DFT results

formula & symmetry & theory & volume per atom [Å3/atom] & experiment \\
\hline
PtTe & R$\bar{3}$m, no. 166 & r2SCAN+D4 & 23.0 & volume 22.65 Å³/atom (diffraction) \\
SnV$_2$O$_7$ & Pa$\bar{3}$, no. 205 & r2SCAN & 16.9 & - \\
Bi16ZnNi7O48 & C2/m & r2SCAN+U & 12.6 & - \\
B1 lanthanum monoarsenide & - & r2SCAN+rVV10 & 29.4 & volume 29.09 Å³/atom (diffraction) \\